Calculated properties

formula & space group & theory & volume [Å³/atom] & measured \\
\hline
Co2B2O5 & P-1 & r2SCAN+U & 9.7 & volume = 9.05 Å³/atom (diffraction) \\